Computed values

PET-OMat-S (machine-learned potential) predicts that CoRuPd2Si2 (cobalt ruthenium palladium silicide) (space group #115) has a volume of 13.8 Å³/atom.
r2SCAN+rVV10 gives PbSe (lead selenide) (space group #166) a volume of 31.7 Å³/atom. Experiment gives PbSe (Fm-3m) a volume of 28.71 Å³/atom (diffraction).
BEEF-vdW predicts that MoTa2VC3 (space group R3m) has a volume of 11.5 Å³/atom.
optPBE-vdW predicts that the Ta-Cu compound Ta8Cu (space group #139) has a volume of 17.8 Å³/atom.